Simulation summary

Lu3Bi(BO3)4 (R3, No. 146) by r2SCAN meta-GGA → computed band gap 4.46 eV
Mg24Zn4CrV3O32 (C2/m, No. 12) by r2SCAN+U → formation energy -2.73 eV per atom
LiTi5N6 (C2/m, No. 12) by r2SCAN meta-GGA → computed band gap 0.00 eV
Mg3Hf5O13 (P1, No. 1) by r2SCAN meta-GGA → formation energy -3.49 eV per atom
HfTe (I41md) by r2SCAN+rVV10 → density 10.95 g/cm³, energy above competing phases 32 meV/atom, cohesive energy 5.38 eV/atom, states at Fermi level 0.05 per eV per atom
LaPt4In (F-43m, No. 216) by r2SCAN meta-GGA → density 15.05 g/cm³, energy above competing phases -6 meV/atom, cohesive energy 5.74 eV/atom, states at Fermi level 0.47 per eV per atom
BaAl2O4 (P-31m) by r2SCAN meta-GGA → volume 14.5 Å³ per atom; vs experiment: BaAl2O4 (P6322): volume 14.88 Å³/atom (diffraction)
LaCuTe2 (Pnma, No. 62) by r2SCAN+rVV10 → computed band gap 1.11 eV
La2SbS5 (Aea2, No. 41) by HSE06 hybrid DFT → computed least direct gap 2.22 eV, computed band gap with spin-orbit coupling 2.16 eV
Sc2Pt11Bi4 (Amm2, No. 38) by r2SCAN meta-GGA → magnetic moment 0.00 μB per atom
LaNi2In2 (C2/m, No. 12), (20-1) face, no spin by DFT (PBEsol) → surface energy 1.20 J/m²
Ba6VMo5O24 (P-1, No. 2) by r2SCAN+U → bulk modulus 63 GPa